triclinic SnC2NH8I3 (#1) was studied in optB86b-vdW, where its volume per atom equals 17.3 Å3/atom.
CdZnTeS (Cc) was studied in HSE06 hybrid DFT, where its volume per atom equals 26.9 Å3/atom.
Within r2SCAN meta-GGA, rhombohedral AgSe (#166) is found to have a volume per atom of 25.2 Å3/atom.
Within HSE06 hybrid DFT, cubic Y2CS (#227) is found to have a volume per atom of 18.9 Å3/atom.
KB18N18(N3) (Pm) was studied in r²SCAN+rVV10, where its volume per atom equals 10.2 Å3/atom.
Within r2SCAN meta-GGA, MnPo7O16 (C2) is found to have a volume per atom of 13.9 Å3/atom.
Within r2SCAN meta-GGA, tetragonal lithium tellurate (#91) is found to have a volume per atom of 10.8 Å3/atom. Experimentally, it has a volume of 10.82 Å³/atom (diffraction).
ScW2C3 (P63/mmc) was studied in DFT (PBEsol), where its volume per atom equals 10.6 Å3/atom.
Li2Cu5S5 (R3m) was studied in r2SCAN meta-GGA, where its volume per atom equals 15.7 Å3/atom.
orthorhombic K3InSn (#36) was studied in r²SCAN+rVV10, where its volume per atom equals 41.7 Å3/atom.
rhombohedral Zn4GeSiS4 (#160) was studied in r2SCAN meta-GGA, where its volume per atom equals 20.1 Å3/atom.
epsilon-ferric oxide was studied in r²SCAN+U, where its volume per atom equals 10.7 Å3/atom. Measurements on Fe2O3 (Pna21) find a volume of 10.56 Å³/atom (diffraction).
Within r²SCAN+rVV10, monoclinic Cs2CdGeSe4 (#15) is found to have a volume per atom of 33.7 Å3/atom.
Within DFT (PBEsol), trigonal Fe3CoSi4 (#143) is found to have a volume per atom of 10.7 Å3/atom.
trigonal Ca3AsSe (#156) was studied in r2SCAN meta-GGA, where its volume per atom equals 33.0 Å3/atom.
rhombohedral Mg2AgB2 (#166) was studied in r²SCAN+rVV10, where its volume per atom equals 13.1 Å3/atom.